First-principles data

PBEsol predicts that TaTiC2 (P4/mmm) has an electrical resistivity at 300 K of 14 μΩ·cm.

PBEsol predicts that Li2CN2 (I4/mmm, No. 139) (under 3 GPa pressure) has a B0 of 64 GPa.

PBEsol predicts that B2 MgAg (+3% (001) biaxial strain) (remark: doubtful: the k-mesh, or the interpolation on it, may be too coarse) has a volume of 18 Å^3/atom. In the lab, unstrained MgAg (Pm-3m) shows a volume of 17.64 Å³/atom (diffraction).

PBEsol predicts that GaAl2P2N (Cm, No. 8) has a mh* (harmonic average over directions) of 0.470 m_0, a Hill shear modulus of 59.72 GPa, an E_VRH of 151.6 GPa, a Hill-averaged Poisson ratio of 0.269 and a Vickers hardness (empirical model) of 9.017 GPa.

r2SCAN predicts that hcp Cd (P63/mmc) (remark: without LO-TO splitting) has a top zone-centre optical mode of 84 cm^-1.

PBEsol gives D022 TiAl3 (I4/mmm) a volume of 16 Å^3/atom.

PBEsol gives Al2GaN3 (Immm, No. 71) a mh* (harmonic average over directions) of 0.718 m_0, a Hill shear modulus of 197.1 GPa, an E_VRH of 469.6 GPa, a Hill-averaged Poisson ratio of 0.191 and a longitudinal wave speed cL in a polycrystal of 9.875 km/s.

PBEsol gives MgBeSe2 (P3m1, No. 156) an E_f of -0.9 eV atom⁻¹.